Simulation summary

Formula; Symmetry; System; Functional; Remark; Mean atomic volume [Å3/atom]; measured
Chevrel-phase Mo₆SnS₈; -; (101̄0) plane strained biaxially by -0.8%; SevenNet-0 (machine-learned potential); -; 18.8; unstrained Mo6SnS8 (R-3): volume 18.54 Å³/atom (diffraction)
ordered Ta₀.₅Nb₀.₅N; Amm2; -; PBE; -; 10.7; -
Sn₂SiGeTe₈; Pmmm; -; r2SCAN; -; 32.8; -
ordered Cd₀.₅Hg₀.₅S; Ima2; -; Stillinger-Weber (force field); -; 25.0; -
TiCl₄ (titanium chloride); P2/c; -; PBE+D3(BJ); -; 24.6; TiCl4 (P21/c): volume 29.62 Å³/atom (150 K, diffraction)
intermetallic Ti₂TaNbAl₁₂; Pmmm; -; SevenNet-l3i5 (machine-learned potential); -; 16.0; -
MnGe₃S₂Se₂; Imm2; -; MACE-MPA-0 (machine-learned potential); -; 20.8; -
V₅Si₂C; I4/mcm; -; PBE; -; 11.9; -
HfZrCr₂N₄ (hafnium zirconium chromium nitride); Pmm2; -; MACE-MPA-0 (machine-learned potential); -; 10.0; -
MgZnO2; Cmmm; -; rigid-ion Morse (force field); -; 12.4; -
KF; Fm-3m; -; PBE; -; 19.8; volume 19.11 Å³/atom (diffraction)
PbHF; F-43m; -; LAK; -; 17.3; -
AuCu3Sn4; P2/m; -; vdW-DF-cx; -; 20.0; -
La₃LuO₆ (lanthanum lutetium oxide); Cm; -; r2SCAN+rVV10; -; 15.4; -
K₂PdF₆ (potassium palladium fluoride); Fm3̄m; -; PBEsol; -; 15.6; K2PdF6 (P-3m1): volume 14.68 Å³/atom (diffraction)
CdZn₅S₄Se₂; P3m1; +1.6% [11̄00] uniaxial strain; MACE-MPA-0+D3(BJ) (machine-learned potential); -; 21.6; -
Rb2Pd3Te4; Fddd; +1% uniaxial strain along [100]; PBE; -; 33.3; -
Pd3Bi2Se2; C2/m; -; PBE; -; 23.0; -
AlSb (aluminum antimonide); Cmcm; +3% [010] uniaxial strain; r2SCAN+D3(BJ)+SOC; doubtful: it relaxed to a cell whose proportions differ from the given one's by over 8%; 24.6; unstrained AlSb (F-43m): volume 28.86 Å³/atom (diffraction)
HfWSe₅ (hafnium tungsten selenide); Pmn2₁; at p = 2.5 GPa; PBE; -; 29.3; -
half-Heusler CePdBi; -; -; PET-OMat-S (machine-learned potential); -; 26.9; -
Hg₄SeTe₂S; Aem2; (001) plane strained biaxially by -0.75%; PBEsol; -; 30.6; -
PbHgSeTe; P4/mmm; at 6 GPa; PET-OMAD-S (machine-learned potential); -; 25.7; -
PbZnTe₂ (lead zinc telluride); I4/mcm; at p = 1 GPa; AM05; -; 27.3; -
hexagonal close-packed Os; -; -; r2SCAN; -; 14.0; volume 13.98 Å³/atom (diffraction)
ordered In₀.₅Al₀.₅P; Ima2; -; PET-OMat-S (machine-learned potential); -; 23.5; -
BiIr2NbS8; Pmn21; -1% biaxial strain in the (001) plane; r2SCAN+D3(BJ); -; 20.3; -
InGa₃As₂Sb₂; Pm; -; PET-OMat-S (machine-learned potential); -; 28.6; -
thortveitite-type In₂Si₂O₇; -; (001) plane strained biaxially by +2%; CHGNet 0.3.0 (machine-learned potential); -; 12.6; unstrained In2Si2O7 (C2/m): volume 11.89 Å³/atom (300 K, diffraction)
B₃AlN₄; P4̄3m; -; PBEsol; -; 7.0; -
ordered PbSe₀.₅Te₀.₅; Cm; -; PET-OMat-S (machine-learned potential); -; 32.7; -
SrZrO₃ (strontium zirconium oxide); P4/mbm; -; PBE; -; 14.2; SrZrO3 (Pnma): volume 13.79 Å³/atom (diffraction)